Calculated properties

Compound; Space group; Case; Functional; Remark; Mean atomic volume [A^3/atom]; lab value
C5 Si3 Ti2; R3m; -; r²SCAN; -; 11.4; -
Cu2 In1 O4 Sc1; P-3m1; -; LDA+U; -; 12.8; -
La2 Lu1 O6 Y1; P3m1; at 1.5 GPa; GGA-PBE; -; 14.7; -
Bi2 Ge1 Se1 Te3; Imm2; -; PET-OMat-S (machine-learned potential); -; 35.4; -
TaTiN2; P-6m2; -; MACE-MPA-0 (machine-learned potential); -; 10.4; -
Se1 Sr1 Te1 Zn1; R3m; -; GGA-PBE; -; 27.7; -
trirutile zinc tantalate; -; -1.6% uniaxial strain along [110]; PET-OMat-S (machine-learned potential); -; 11.7; unstrained ZnTa2O6 (Pbcn): volume = 11.32 Å³/atom (diffraction)
Hg3 Sb2; Pn-3m; -; GGA-PBEsol; -; 30.9; -
Pd1 Rh1; P4/mmm; -1.2% uniaxial strain along [110]; GGA-PBE; -; 14.7; -
Te; Pm-3m; -3% uniaxial strain along [110]; PET-OMat-S (machine-learned potential); -; 32.6; unstrained Te (P3121): volume = 33.94 Å³/atom (diffraction)
Pt1 Sn1 Te4; P2/m; -1% biaxial strain in the (010) plane; DFT-LDA; -; 26.6; -
Ga2 In2 S1 Se3; P3m1; -; PET-OMat-S+D3(BJ) (machine-learned potential); -; 26.2; -
SnHfO3; R-3; +3% biaxial strain in the (0001) plane; r²SCAN+rVV10; -; 17.3; -
Ba1 Ni8 Sn2 Zr1; Cmmm; -1.5% uniaxial strain along [100]; GGA-PBE; -; 15.8; -
As1 Mn2 P1 Pb2; Pmm2; -; MACE-MPA-0 (machine-learned potential); doubtful: it relaxed to a cell whose proportions differ from the given one's by over 8%; 20.4; -
ZrRu2; P63/mmc; at 4.5 GPa; r²SCAN; -; 16.1; ZrRu2 (P63/mmc) at ambient pressure: volume = 16.23 Å³/atom (diffraction)
sodium thallide; P4/mmm; Pm-3m order; GGA-PBE; -; 28.5; NaTl (Fd-3m): volume = 25.97 Å³/atom (diffraction)
In2 N5 Sc2 Y1; R-3m; +1% biaxial strain in the (11-20) plane; MACE-MPA-0 (machine-learned potential); -; 12.9; -
Ti3CoPd2Ge3; Amm2; +1% uniaxial strain along [100]; GGA-PBE; -; 15.2; -
Al1 In1 N3 Sc1; Imm2; +0.8% uniaxial strain along [001]; SevenNet-l3i5+D3(BJ) (machine-learned potential); -; 10.8; -
2H-CuInO2; P63/mmc; -; GGA-PBEsol; -; 13.6; CuInO2 (R-3m): volume = 13.60 Å³/atom (diffraction)
ordered Ge0.5Si0.5O2; Cmmm; -1.5% biaxial strain in the (001) plane; rigid-ion Morse (force field); -; 8.7; -
body-centered cubic niobium metal; -; -; GGA-PBE; -; 18.1; volume = 18.07 Å³/atom (diffraction)
Ag2 Ni3 Sn2; C2/m; +0.75% uniaxial strain along [010]; rSCAN; -; 17.0; -
trigonal selenium; -; +1% biaxial strain in the (0001) plane; PET-MAD-S 1.6+D3(BJ) (machine-learned potential); doubtful: it relaxed to a cell whose proportions differ from the given one's by over 8%; 28.1; unstrained Se (P3121): volume = 26.10 Å³/atom (diffraction)
copper(II) selenate; Cmcm; -; GGA-PBEsol; -; 11.9; -
Ir1 Ni1 Pd2 Si4; Pm; -; MACE-MPA-0 (machine-learned potential); -; 14.1; -
Mo4 S1 Se1 Te6; P3m1; +2% biaxial strain in the (10-10) plane; rev-vdW-DF2; -; 24.5; -
S7 Se1 Ta3 W1; P3m1; -; PBE+D3(BJ); -; 18.5; -
Hf1 Pt1 S2 Se2; P3m1; -; r²SCAN+D3(BJ); -; 21.9; -
silicon carbide; P3m1; -0.75% biaxial strain in the (0001) plane; GGA-PBE; -; 10.4; unstrained SiC (R3m): volume = 10.33 Å³/atom (diffraction)
cubic cesium lead tribromide; Pm-3m; +0.8% uniaxial strain along [111]; r²SCAN; -; 42.1; unstrained CsPbBr3 (Pm-3m): volume = 40.45 Å³/atom (diffraction)